DFT results

Compound & Space group & Case & Theory & Average volume per atom [Å3/atom] & lab value \\
\hline
Fe$_2$NiB & I$\bar{4}$, no. 82 & - & GGA-PBEsol & 9.1 & - \\
ordered Sn$_{0.2}$Ge$_{0.2}$Si$_{0.6}$ & R3m, no. 160 & - & MACE-MPA-0 (machine-learned potential) & 23.8 & - \\
GaBAs2 & R3m & at 12 GPa & GGA-PBE & 16.8 & - \\
Pb$_5$HgS$_6$ & P$\bar{6}$m2, no. 187 & - & PET-OMat-S (machine-learned potential) & 32.0 & - \\
GeBiSb$_3$Te$_7$ & P3m1, no. 156 & - & r2SCAN+rVV10 & 32.2 & - \\
MoMn$_3$O$_8$ & P2/m, no. 10 & ε$_{biax}$ = -2% in the (001) plane & SevenNet-l3i5 (machine-learned potential) & 10.6 & - \\
cubic PbZrO$_3$ & Pm$\bar{3}$m, no. 221 & - & LDA & 13.9 & PbZrO3 (Pbam): volume 14.27 Å³/atom (100 K, diffraction) \\
ordered Sc$_{0.75}$In$_{0.25}$N & C2/m, no. 12 & - & LDA & 11.3 & - \\
ordered Si$_{0.5}$Sn$_{0.5}$ & R$\bar{3}$m, no. 166 & - & WC & 27.1 & - \\
MgV$_2$O$_6$ & C2/m, no. 12 & at 8 gigapascals & PET-MAD-S 1.6 (machine-learned potential) & 10.3 & MgV2O6 (C2/m) at ambient pressure: volume 11.28 Å³/atom (diffraction) \\
Cd8S7Se & P3m1 & +1.5% uniaxial strain along [1-100] & PBEsol+D3(BJ) & 24.9 & - \\
ZrSi$_3$C$_4$ & P3m1, no. 156 & - & GGA-PBEsol & 11.7 & - \\
ordered Mg$_{0.375}$Zn$_{0.625}$O & P3m1, no. 156 & 12% unlike-species pairs, P3m1 ordering & GGA-PBEsol & 11.8 & - \\
rutile NbO$_2$ & P4$_2$/mnm, no. 136 & - & vdW-DF2 & 12.6 & NbO2 (I41/a): volume 11.72 Å³/atom (diffraction) \\
GeSi$_5$C$_6$ & P3m1, no. 156 & ε$_{biax}$ = -3% in the (0001) plane & GGA-PBEsol & 10.1 & - \\
Pb2HfNbO6 & P4/mmm & (001) plane strained biaxially by -1.5% & PET-MAD-S 1.6 (machine-learned potential) & 13.4 & - \\
Na$_2$SO & P31m, no. 157 & - & SevenNet-0 (machine-learned potential) & 18.3 & - \\
NaLiSO & P3m1, no. 156 & - & PBEsol+D3(BJ) & 15.7 & - \\
awaruite (Ni$_3$Fe) & - & ε$_{biax}$ = -1.2% in the (001) plane & GGA-PBEsol & 10.5 & unstrained Ni3Fe (Pm-3m): volume 11.14 Å³/atom (diffraction) \\
ordered CdS$_{0.625}$Se$_{0.375}$ & Pm, no. 6 & - & Stillinger-Weber (force field) & 25.9 & - \\
Hf$_2$ZrN$_2$ & R$\bar{3}$m, no. 166 & - & GGA-PBE & 14.2 & - \\
beta-brass (ZnCu) & Pm-3m & - & PW91 & 12.8 & volume 12.77 Å³/atom (diffraction) \\
GeO2 & I41/amd & - & GGA-PBEsol & 10.5 & GeO2 (P42/mnm): volume 9.26 Å³/atom (diffraction) \\
2H-AlN & - & ε$_{biax}$ = +0.5% in the (10$\bar{1}$0) plane & revPBE+D3(BJ) & 10.2 & unstrained AlN (P63mc): volume 10.43 Å³/atom (diffraction) \\
Ta$_2$Mo$_2$O$_{11}$ & R$\bar{3}$m, no. 166 & at 4 gigapascals & r2SCAN+D3(BJ)-ATM & 14.0 & - \\
AuAgO$_8$Br$_2$ & R3m, no. 160 & - & MACE-MPA-0+D3(BJ) (machine-learned potential) & 26.7 & - \\
B$_3$As$_2$Sb & P3m1, no. 156 & -2.4% axial strain in the [0001] direction & GGA-PBE & 15.1 & - \\
C15 TiCo2 & Fd-3m & - & SevenNet-0 (machine-learned potential) & 12.3 & volume 12.55 Å³/atom (diffraction) \\
ordered Hf$_{0.25}$Zr$_{0.75}$O$_2$ & Amm2, no. 38 & -3% axial strain in the [001] direction & PET-MAD-S 1.6 (machine-learned potential) & 11.0 & - \\
Ni$_3$S$_2$ & R32, no. 155 & - & LDA & 12.4 & volume 13.60 Å³/atom (diffraction) \\
K$_4$Cd$_2$CS$_2$ & P4/mmm, no. 123 & at 1.5 gigapascals & GGA-PBE & 26.2 & - \\
K2TaNbO6 & R3m & -4.5% biaxial strain in the (11-20) plane & SevenNet-l3i5 (machine-learned potential) & 12.6 & - \\